DFT results

GaInP2 in R3m, ε_biax = +1% in the (0001) plane / DFT-PBE / lattice parameter a 4.093 Å / lattice parameter c 39.68 Å / calculated density 4.266 g/cm3 / mean nearest-neighbour distance 2.454 Å / shortest In–neighbor distance in the first coordination shell 2.537 Å / distance from indium to the furthest atom in its first coordination sphere 2.579 Å
potarite (HgPd) / DFT-PBEsol / lattice parameter a 3.023 Å / lattice parameter c 3.734 Å / calculated density 14.94 g/cm3 / mean nearest-neighbour distance 2.838 Å [expt.: a = 3.02, c = 3.706 Å (potarite, tetragonal), density 15.03 g/cm³ (potarite)]
WSrEu2O6 in I4/m / PBE+U / lattice parameter a 5.954 Å / lattice parameter c 8.660 Å
SrCaTi2O6 in I-42m, +0.5% uniaxial strain along [110] / DFT (r2SCAN) / lattice parameter a 5.454 Å / lattice parameter c 7.832 Å / calculated density 4.554 g/cm3 / mean nearest-neighbour distance 2.067 Å / shortest Ca–neighbor distance in the first coordination shell 2.463 Å / distance from calcium to the furthest atom in its first coordination sphere 2.727 Å
LaAsO3 in P21/m / DFT-PBE / lattice parameter a 4.454 Å / b-axis length 5.389 Å / lattice parameter c 6.283 Å / calculated density 5.995 g/cm3 / mean nearest-neighbour distance 1.948 Å / cell angle beta (conventional cell) 105.9 deg [expt.: a = 4.429, b = 5.314, c = 6.228 Å (single crystal, on the paper's own axes)]
Nb2TaN3 in C2/m / DFT-PBE / lattice parameter a 5.451 Å / b-axis length 9.309 Å / lattice parameter c 5.409 Å / calculated density 10.45 g/cm3 / mean nearest-neighbour distance 2.184 Å / cell angle beta (conventional cell) 108.8 deg
NbP in I41md / DFT-PBEsol / lattice parameter a 3.319 Å / lattice parameter c 11.28 Å / calculated density 6.621 g/cm3 / mean nearest-neighbour distance 2.517 Å / shortest Nb–neighbor distance in the first coordination shell 2.517 Å / distance from niobium to the furthest atom in its first coordination sphere 2.524 Å [expt.: a = 3.334, c = 11.378 Å (β, NbAs type), density 6.5 g/cm³ (tetragonal, 298 K)]
Li3KGeO4 in P-1 / DFT-PBEsol / lattice parameter a 5.481 Å / b-axis length 5.983 Å / lattice parameter c 6.714 Å / calculated density 3.243 g/cm3 / mean nearest-neighbour distance 1.925 Å / shortest Ge–neighbor distance in the first coordination shell 1.766 Å
HfSnS2Se2, sheet, -1% uniaxial strain in its plane, at right angles to a shortest lattice vector / DFT (r2SCAN) / lattice parameter a 3.730 Å / b-axis length 6.472 Å / mean nearest-neighbour distance 2.579 Å / out-of-plane distance between the outermost atoms 3.044 Å / shortest S–neighbor distance in the first coordination shell 2.513 Å / distance from sulfur to the furthest atom in its first coordination sphere 2.708 Å
SnSi2O6 in C2 / DFT-PBEsol / lattice parameter a 9.201 Å / b-axis length 4.869 Å / lattice parameter c 5.686 Å / calculated density 3.532 g/cm3 / mean nearest-neighbour distance 1.662 Å / cell angle beta (conventional cell) 90.72 deg
dimolybdenum nitride (Mo2N) in I4_1/amd, ε_biax = -2% in the (001) plane / DFT (r2SCAN) / lattice parameter a 4.178 Å / lattice parameter c 8.108 Å / calculated density 9.665 g/cm3 / mean nearest-neighbour distance 2.091 Å / shortest N–neighbor distance in the first coordination shell 2.091 Å / distance from nitrogen to the furthest atom in its first coordination sphere 2.114 Å [expt.: unstrained Mo2N (tetragonal, I41/amd): a = 4.2, c = 8.01 Å; unstrained Mo2N (β, tetragonal, I41/amd): density 9.3 g/cm³]
In4Te2SeS in Fmm2, 4 GPa / DFT-PBEsol / lattice parameter a 6.850 Å / b-axis length 10.88 Å / lattice parameter c 10.71 Å / calculated density 6.872 g/cm3 / mean nearest-neighbour distance 2.775 Å / shortest In–neighbor distance in the first coordination shell 2.504 Å
alpha-silicon nitride in P31c / DFT (LDA) / lattice parameter a 7.738 Å / lattice parameter c 5.608 Å / calculated density 3.204 g/cm3 / mean nearest-neighbour distance 1.724 Å [expt.: a = 7.758, c = 5.623 Å (α, single crystal), density 3.2 g/cm³ (α, ceramic, hot pressed)]
wurtzite CdTe in P63mc, +1% biaxial strain in the (0001) plane / DFT-PBEsol / lattice parameter a 4.631 Å / lattice parameter c 7.462 Å / calculated density 5.751 g/cm3 / mean nearest-neighbour distance 2.820 Å / shortest Te–neighbor distance in the first coordination shell 2.820 Å / distance from tellurium to the furthest atom in its first coordination sphere 2.825 Å [expt.: unstrained CdTe (wurtzite, P63mc): a = 4.58, c = 7.5 Å, density 5.9 g/cm³ (300 K)]
Fe7Co in C2/m / DFT-PBE / lattice parameter a 4.917 Å / b-axis length 16.09 Å / lattice parameter c 2.462 Å / calculated density 8.137 g/cm3 / mean nearest-neighbour distance 2.454 Å / cell angle beta (conventional cell) 109.5 deg
SrSi6N8 in Imm2 / DFT-PBEsol / lattice parameter a 7.889 Å / b-axis length 9.300 Å / lattice parameter c 4.813 Å / calculated density 3.463 g/cm3 / mean nearest-neighbour distance 1.780 Å / shortest N–neighbor distance in the first coordination shell 1.682 Å [expt.: a = 7.855, b = 9.26, c = 4.801 Å (diffraction, on the paper's own axes)]